Calculated properties

MoSi2-type Au2Al (I4/mmm), uniaxial strain ∥ [001]: -3% | r²SCAN | mean atomic volume 16.4 A^3/atom
GeSi7 (R3m) | GGA-PBEsol | mean atomic volume 20.4 A^3/atom
ZnGeSi2N4 (I-4), uniaxial strain ∥ [001]: -3% | GGA-PBEsol | mean atomic volume 11.1 A^3/atom
Sn3Ge3P8 (R3) | r²SCAN | mean atomic volume 22.6 A^3/atom
orthorhombic platinum silicide (Pnma) | PET-OMAD-S (machine-learned potential) | mean atomic volume 14.9 A^3/atom [experiment: volume 14.95 Å³/atom (diffraction)]
Al2ScInN4 (P2/m) | AM05 | mean atomic volume 10.1 A^3/atom
FeNi3 (Pmmm) | LDA | mean atomic volume 10.2 A^3/atom [experiment: FeNi3 (Pm-3m): volume 11.14 Å³/atom (diffraction)]
rock salt nickel(II) oxide, (001) in-plane biaxial strain of +0.75% | LDA (remark: not the ground state; doubtful) | mean atomic volume 8.3 A^3/atom [experiment: unstrained NiO (Fm-3m): volume 9.08 Å³/atom (diffraction)]
Zr4CN3 (R-3m), (10-10) in-plane biaxial strain of +1.5% | GGA-PBEsol | mean atomic volume 12.3 A^3/atom
TiO2-II (Pbcn) | GFN1-xTB (tight binding) | mean atomic volume 9.2 A^3/atom [experiment: TiO2 (P42/mnm): volume 10.40 Å³/atom (diffraction)]
C14 YOs2 (P63/mmc), -1.5% biaxial strain in the (0001) plane | r²SCAN | mean atomic volume 17.6 A^3/atom
LiH (lithium hydride) (Fm-3m) | GGA-PBE | mean atomic volume 8.1 A^3/atom [experiment: volume 8.16 Å³/atom (diffraction)]
YScIn2N4 (Cm), (100) in-plane biaxial strain of -1% | LDA | mean atomic volume 12.2 A^3/atom
cubic cesium manganese fluoride (Pm-3m) | r²SCAN | mean atomic volume 16.1 A^3/atom
YNi2B2C (yttrium nickel borocarbide) (I4/mmm) | SevenNet-0 (machine-learned potential) | mean atomic volume 10.9 A^3/atom
beta-cobalt aluminide, (110) in-plane biaxial strain of +1% | GGA-PBE | mean atomic volume 11.8 A^3/atom